Calculated properties

| crystal | space group | functional | result | lab value |
|---|---|---|---|---|
| Li<sub>2</sub>Ti<sub>4</sub>O<sub>9</sub> | P-3c1 | HSE06 | high-frequency dielectric constant 4.82; wavenumber of the lowest optical phonon at the Γ point 90 cm^-1; highest zone-centre phonon wavenumber with the longitudinal-optical (LO) correction 874 cm^-1 | - |
| Ga<sub>3</sub>SiCN<sub>3</sub> | Pm | r2SCAN | high-frequency dielectric constant 5.62; wavenumber of the lowest optical phonon at the Γ point 148 cm^-1; highest zone-centre phonon wavenumber with the longitudinal-optical (LO) correction 894 cm^-1; mean polar phonon frequency 542 cm^-1 | - |
| magnesium zirconate (MgZrO<sub>3</sub>) | R-3 | r2SCAN | high-frequency dielectric constant 3.86; wavenumber of the lowest optical phonon at the Γ point 176 cm^-1; highest zone-centre phonon wavenumber with the longitudinal-optical (LO) correction 738 cm^-1; mean polar phonon frequency 316 cm^-1 | - |
| cadmium cyanamide (CdCN<sub>2</sub>) | R-3m | r2SCAN | high-frequency dielectric constant 4.14; wavenumber of the lowest optical phonon at the Γ point 195 cm^-1; highest zone-centre phonon wavenumber with the longitudinal-optical (LO) correction 2222 cm^-1; mean polar phonon frequency 209 cm^-1 | - |
| chalcopyrite zinc silicon phosphide | - | r2SCANh | high-frequency dielectric constant 8.93; wavenumber of the lowest optical phonon at the Γ point 110 cm^-1; highest zone-centre phonon wavenumber with the longitudinal-optical (LO) correction 521 cm^-1 | electronic permittivity = 9.4 (in the basal plane) |
| Rb3Nb(O2)4 | I-42m | r2SCANh | high-frequency dielectric constant 2.60; wavenumber of the lowest optical phonon at the Γ point 42 cm^-1; highest zone-centre phonon wavenumber with the longitudinal-optical (LO) correction 941 cm^-1 | - |
| magnesium metasilicate (MgSiO<sub>3</sub>) | Pbcn | r2SCAN0 | high-frequency dielectric constant 2.56; wavenumber of the lowest optical phonon at the Γ point 78 cm^-1; highest zone-centre phonon wavenumber with the longitudinal-optical (LO) correction 1192 cm^-1 | MgSiO3 (Pbca): electronic permittivity = 2.76 (along a, 60 K, polarised infrared reflectance) |
| pyrochlore bismuth stannate | Fd-3m | r2SCANh | high-frequency dielectric constant 5.13; wavenumber of the lowest optical phonon at the Γ point -82 cm^-1; highest zone-centre phonon wavenumber with the longitudinal-optical (LO) correction 730 cm^-1 | - |
| HgBeS<sub>2</sub> | I-42d | r2SCAN | high-frequency dielectric constant 6.67; wavenumber of the lowest optical phonon at the Γ point 46 cm^-1; highest zone-centre phonon wavenumber with the longitudinal-optical (LO) correction 567 cm^-1; mean polar phonon frequency 82 cm^-1 | - |
| PdB<sub>2</sub>O<sub>4</sub> | I-42d | r2SCAN0 | high-frequency dielectric constant 3.51; wavenumber of the lowest optical phonon at the Γ point 112 cm^-1; highest zone-centre phonon wavenumber with the longitudinal-optical (LO) correction 1244 cm^-1 | - |
| SrCaMnTiO6 | Pma2 | HSE06, on the structure from r2SCAN+U | high-frequency dielectric constant 5.98 | - |
| Ba<sub>2</sub>HfO<sub>4</sub> | I4/mmm | r2SCAN | high-frequency dielectric constant 4.07; wavenumber of the lowest optical phonon at the Γ point 86 cm^-1; highest zone-centre phonon wavenumber with the longitudinal-optical (LO) correction 640 cm^-1; mean polar phonon frequency 138 cm^-1; minimum principal static dielectric constant ε<sub>s</sub>,min 18.6 | - |
| trirutile zinc antimonate | - | r2SCAN | high-frequency dielectric constant 4.23; wavenumber of the lowest optical phonon at the Γ point 107 cm^-1; highest zone-centre phonon wavenumber with the longitudinal-optical (LO) correction 789 cm^-1 | - |
| perovskite strontium stannate | Pnma | r2SCAN | high-frequency dielectric constant 3.98; frequency of the lowest-lying optical mode 97 cm^-1; highest zone-centre phonon wavenumber with the longitudinal-optical (LO) correction 750 cm^-1 | - |
| Sc<sub>2</sub>TiO<sub>5</sub> | Pnma | r2SCAN | high-frequency dielectric constant 5.91; wavenumber of the lowest optical phonon at the Γ point 106 cm^-1; highest zone-centre phonon wavenumber with the longitudinal-optical (LO) correction 740 cm^-1 | - |
| SrCdB<sub>2</sub>O<sub>5</sub> | C2/c | r2SCANh | high-frequency dielectric constant 3.00; wavenumber of the lowest optical phonon at the Γ point 68 cm^-1; highest zone-centre phonon wavenumber with the longitudinal-optical (LO) correction 1462 cm^-1 | - |